Calculated properties

1. ZrHfS3Te (P3m1, #156): r2SCAN+rVV10 (remark: without LO-TO splitting) highest-frequency Γ mode without LO–TO splitting 324 cm-1
2. wurtzite indium antimonide, shear strain of +1.8% between the [1-100] and [0001] directions: r2SCAN (remark: without LO-TO splitting) highest-frequency Γ mode without LO–TO splitting 175 cm-1 [measured: unstrained InSb (F-43m): highest zone-centre phonon 184.8 cm⁻¹]